Simulation summary

GdV2Fe4Ga6 (Immm) / r2SCAN meta-GGA / net magnetic moment 0.2 μB per atom
Na5ZnSiP (R3m) / r2SCAN meta-GGA / net magnetic moment 0.0 μB per atom
LiCr2O4 (C2/m) / PBE+U (remark: the magnetic order is undecided) / net magnetic moment 0.7 μB per atom
Ba4Co3O9 (Imm2) / r2SCAN+U / net magnetic moment 0.0 μB per atom
Mg4TlAs3 (P4/mmm) / r2SCAN meta-GGA / net magnetic moment 0.0 μB per atom
Eu2GaGe3 (P-3m1) / r2SCAN meta-GGA / net magnetic moment 1.2 μB per atom
Ba2FeTcO6 (P4/mmm) / r2SCAN+U / net magnetic moment 0.0 μB per atom
NaCuPdO4 (P2/m) / r2SCAN meta-GGA / net magnetic moment 0.0 μB per atom
LiY2Ge (Fm-3m) / r2SCAN meta-GGA / net magnetic moment 0.0 μB per atom
ReO3Cl (Pmn21) / r2SCAN+rVV10 / net magnetic moment 0.0 μB per atom
NaCaAl4 (F-43m) / DFT (PBE) / net magnetic moment 0.0 μB per atom
Ca8Ni (P-3m1) / DFT (PBE) / net magnetic moment 0.0 μB per atom
NaHg4Sb3 (R-3m) / DFT (PBE) / net magnetic moment 0.0 μB per atom
UAsSe (P4/nmm) / r2SCAN meta-GGA (remark: the magnetic order is undecided) / net magnetic moment 0.9 μB per atom [observed: saturation moment per atom 0.43 μB (4.2 K, spontaneous moment from easy-axis magnetisation)]
FeGa2O4 (I41/amd) / r2SCAN+rVV10 / net magnetic moment 0.0 μB per atom
CsNa11Th6F36 (R3) / r2SCAN meta-GGA / net magnetic moment 0.0 μB per atom